Simulation summary

We ran MACE-MPA-0 (machine-learned potential) on MgZr<sub>2</sub>Rh (space group P4mm) (at p = 1.5 GPa) and found that its volume is 19.3 Å³/atom.

We ran GGA-PBEsol on Zr<sub>2</sub>Nb<sub>5</sub> (space group R-3m) and found that its volume is 18.6 Å³/atom.

When LiTa<sub>2</sub>NbO<sub>8</sub> (space group C2) is calculated with r²SCAN, the volume is 11.5 Å³/atom.

When chalcopyrite silver aluminum selenide is calculated with vdW-DF-cx, the volume is 24.9 Å³/atom. When it is measured, the volume is 23.83 Å³/atom (diffraction).

We ran r²SCAN on ZrPtSi (space group Pnma) and found that its volume is 16.4 Å³/atom. In the lab, ZrPtSi (Pnma) shows a volume of 16.17 Å³/atom (295 K, diffraction).

We ran PET-MAD-S 1.6 (machine-learned potential) on HfTiCN (space group Pmma) and found that its volume is 11.0 Å³/atom.

We ran HSE on SiC (silicon carbide) (space group P3m1) (ε_[11-20] = +1.5%, uniaxial) and found that its volume is 10.4 Å³/atom. Measurements on unstrained SiC (R3m) find a volume of 10.36 Å³/atom (diffraction).

We ran r²SCAN on Ti<sub>2</sub>VMo<sub>2</sub> (space group R-3m) and found that its volume is 15.4 Å³/atom.

When KCuCl2 (space group I-42d) (-1.5% biaxial strain in the (001) plane) is calculated with CHGNet 0.3.0 (machine-learned potential), the volume is 24.7 Å³/atom.

We ran HSE12+SOC on Nb<sub>4</sub>N<sub>2</sub>SnS (space group P-6m2) and found that its volume is 14.5 Å³/atom.

We ran GGA-PBEsol on Li2Ge4Sb5As (space group Cm) and found that its volume is 27.7 Å³/atom.

When MgW<sub>2</sub>Si<sub>2</sub> (space group P4/mbm) is calculated with GGA-PBEsol, the volume is 14.5 Å³/atom.

We ran r²SCAN+SOC on La<sub>2</sub>Ge<sub>2</sub>Se (space group R-3m) and found that its volume is 26.1 Å³/atom.

When La<sub>4</sub>Ti<sub>2</sub>MgZnN<sub>2</sub> (space group I4/mmm) is calculated with GGA-PBEsol, the volume is 21.9 Å³/atom.

We ran optPBE-vdW on CaPb2SnTe4 (space group P2/m) (-1.2% uniaxial strain along [001]) and found that its volume is 34.6 Å³/atom.

When SiGe (space group Pmma) (at 2 GPa) is calculated with GGA-PBEsol, the volume is 20.8 Å³/atom.

We ran GGA-PBEsol on Sn<sub>3</sub>S<sub>2</sub>Se (space group Immm) and found that its volume is 24.6 Å³/atom.

We ran HSE03 on HfWAu<sub>8</sub> (space group Cmmm) and found that its volume is 17.6 Å³/atom.

We ran GGA-PBEsol on CoFe3Cu (space group P2/m) and found that its volume is 11.0 Å³/atom.

When ZrNi<sub>2</sub>Si<sub>2</sub> (space group I4/mmm) is calculated with PET-OMat-S (machine-learned potential), the volume is 13.8 Å³/atom. When ZrNi2Si2 (I4/mmm) is measured, the volume is 13.61 Å³/atom (diffraction).

We ran MS1 on CaZnAgIn (space group F-43m) and found that its volume is 21.1 Å³/atom.

When TiFeNiAl (space group F-43m) (biaxially strained by +3% in the (001) plane) is calculated with GGA-PBEsol, the volume is 12.4 Å³/atom.

When ScPdAs (space group F-43m) is calculated with mBEEF, the volume is 18.8 Å³/atom.

When SrSe4 (space group Cmmm) is calculated with HSE (remark: doubtful: it relaxed to a cell whose proportions differ from the given one's by over 8%), the volume is 30.4 Å³/atom.